{"compound": "LaBiSc2O6", "space_group": "I-42m", "method": "DFT (PBE)", "atomic volume [Å³/atom]": 13.4}
{"compound": "indium yttrium aluminum nitride InYAl₂N₄", "space_group": "No. 111", "method": "HSE06 hybrid DFT", "calculated Eg (direct) [eV]": 3.150}
{"compound": "rock-salt HfN", "space_group": "Fm-3m", "method": "DFT (PBE)", "DOS near EF (about ±0.2 eV) [states/eV per atom]": 0.312, "avg. Fermi velocity vF [10⁵ m/s]": 10.64, "isotropic shear modulus μ (Hill approximation) [GPa]": 156.8, "modulus of elasticity (Hill average) [GPa]": 394.6, "elastic constant C11 [GPa]": 594.1, "elastic constant C12 [GPa]": 110.6, "lab value": "shear modulus = 174 GPa (rock salt), Young's modulus = 420 GPa (ceramic, 298 K, 5% porosity), C11 = 679 GPa (295 K, neutron scattering), C12 = 119 GPa (rock salt)"}
{"compound": "ordered SnS₁.₂₅Te₀.₇₅", "space_group": "No. 8", "method": "PBE+SOC", "remark": "doubtful: it includes the strain energy of another functional's geometry", "formation energy from the elements [eV/atom]": -0.20}
{"compound": "NbZr2O6", "space_group": "P-3m1", "method": "vdW-DF-cx", "DOS near EF (about ±0.2 eV) [states/eV per atom]": 0.665}
{"compound": "ordered PbSe₀.₅Te₀.₅", "space_group": "No. 11", "method": "HSE06 hybrid DFT", "calculated Eg [eV]": 0.99, "lab value": "PbSe0.5Te0.5 (alloy, Fm-3m): band gap = 0.3 eV (300 K, optical gap)"}
{"compound": "L10 NiCu", "system": "+1% strain applied along the [110] axis", "method": "rSCAN", "avg. Fermi velocity vF [10⁵ m/s]": 3.249}
{"compound": "In", "space_group": "Im-3m", "system": "+2% uniaxial strain along [111], other dimensions held", "method": "BLYP", "DOS near EF (about ±0.2 eV) [states/eV per atom]": 0.542, "avg. Fermi velocity vF [10⁵ m/s]": 11.80, "total energy per atom referenced to zero strain [meV atom⁻¹]": 0.205, "uniaxial stress (tension positive) [GPa]": 0.281}
{"compound": "iron germanide FeGe₂", "space_group": "No. 69", "method": "DFT (PBEsol)", "atomic volume [Å³/atom]": 13.8}
{"compound": "copper chloride CuCl", "system": "two-dimensional crystal", "method": "DFT-LDA", "formation energy from the elements [eV/atom]": -0.48}
{"compound": "lanthanum ruthenium germanide LaRu₂Ge₂", "space_group": "No. 139", "method": "DFT (PBE)", "atomic volume [Å³/atom]": 19.1}
{"compound": "Mg₃SbH₃", "space_group": "No. 221", "method": "TASK", "calculated Eg (direct) [eV]": 3.954}
{"compound": "Zr3TiNb2N6", "space_group": "Pm", "method": "PET-OMAD-S (machine-learned potential)", "remark": "without LO-TO splitting", "highest phonon wavenumber at q = 0 (without LO–TO splitting) [cm-1]": 611}
{"compound": "normal spinel MgGa₂O₄", "system": "(001) plane strained biaxially by +3%", "method": "GFN1-xTB (tight binding)", "total energy per atom referenced to zero strain [meV atom⁻¹]": 4.712, "avg. in-plane stress (+ = tension) [GPa]": 2.179}
{"compound": "cubic BaTiO₃", "space_group": "No. 221", "method": "PET-MAD-S 1.6 (machine-learned potential)", "total-energy difference E − E_P4mm [meV atom⁻¹]": 5.43}
{"compound": "Al₄B₄N₇Sb", "space_group": "No. 25", "method": "r2SCAN+D3(BJ)", "atomic volume [Å³/atom]": 13.0}
{"compound": "Na₂SO", "space_group": "No. 157", "system": "(0001) plane strained biaxially by -1%", "method": "MACE-MPA-0 (machine-learned potential)", "total energy per atom referenced to zero strain [meV atom⁻¹]": 0.803, "avg. in-plane stress (+ = tension) [GPa]": -0.730}
{"compound": "In₂NAs", "space_group": "No. 156", "method": "WC", "DOS near EF (about ±0.2 eV) [states/eV per atom]": 0.199, "avg. Fermi velocity vF [10⁵ m/s]": 3.549}
{"compound": "Cd4Al6O12S", "space_group": "I-43m", "system": "-2% uniaxial strain along [111]", "method": "PET-OMat-S+D3(BJ) (machine-learned potential)", "atomic volume [Å³/atom]": 15.1}
{"compound": "hafnium titanium silicide Hf₃Ti₂Si₃", "space_group": "No. 193", "method": "r2SCAN meta-GGA", "crystallographic density Dx [g/cm3]": 8.782, "mean nearest-neighbour (NN) spacing [Å]": 2.669, "unit-cell edge length a [Å]": 7.708, "unit-cell parameter c [Å]": 5.259, "Hf-site bond length averaged over the 15 nearest neighbours [Å]": 3.096}
{"compound": "Heusler YAu2In", "space_group": "Fm-3m", "method": "WC", "remark": "doubtful: it includes the strain energy of another functional's geometry", "formation energy from the elements [eV/atom]": -0.75}
{"compound": "lanthanum zinc silicide LaZn₃Si₂", "space_group": "No. 191", "method": "DFT (PBE)", "remark": "doubtful", "DOS near EF (about ±0.2 eV) [states/eV per atom]": 0.481}
{"compound": "lead zirconium niobium oxide Pb₂ZrNbO₆", "space_group": "No. 123", "method": "LAK", "remark": "doubtful: it includes the strain energy of another functional's geometry", "formation energy from the elements [eV/atom]": -2.50}
{"compound": "cadmium lead sulfide Cd₅PbS₆", "space_group": "No. 8", "system": "fixed Cd₅HgS₆ cell", "method": "r2SCAN meta-GGA", "calculated Eg (direct) [eV]": 2.037}
{"compound": "ordered NaCl₀.₆I₀.₄", "space_group": "No. 12", "system": "(001) plane strained biaxially by -1%", "method": "PET-OMAD-S (machine-learned potential)", "atomic volume [Å³/atom]": 26.1}
{"compound": "hafnium tin oxide HfSnO₄", "space_group": "No. 65", "system": "(001) plane strained biaxially by +3%", "method": "DFT (PBEsol)", "atomic volume [Å³/atom]": 12.8}
{"compound": "CdGeN₂", "space_group": "No. 156", "method": "WC", "DOS near EF (about ±0.2 eV) [states/eV per atom]": 0.141}
{"compound": "beta-InSe", "method": "PBE+D3(BJ)", "frequency of the lowest Γ-point optical mode (negative values denote imaginary frequencies) [cm-1]": 17.96}
{"compound": "Co-Ni-Cu compound CoNiCu", "space_group": "No. 44", "system": "(100) plane strained biaxially by +1.5%", "method": "DFT (PBEsol)", "maximum first-shell bond length around copper [Å]": 2.513, "relative change in the (100) interplanar spacing [%]": -0.968}
{"compound": "Y-Cr-Co-Ga compound Y₄CrCo₂Ga₁₆", "space_group": "No. 123", "method": "DFT (PBE)", "unit-cell edge length a [Å]": 6.066, "unit-cell parameter c [Å]": 11.15}
{"compound": "BiAsSe₂Te", "space_group": "No. 160", "method": "r2SCAN+D3(BJ)", "remark": "doubtful: it includes the strain energy of another functional's geometry", "formation energy from the elements [eV/atom]": -0.15}
{"compound": "AlSiGeTaO₈", "space_group": "No. 119", "system": "ε_biax = +1% in the (001) plane, all other strains zero", "method": "r2SCAN meta-GGA", "me* [mₑ]": 1.13}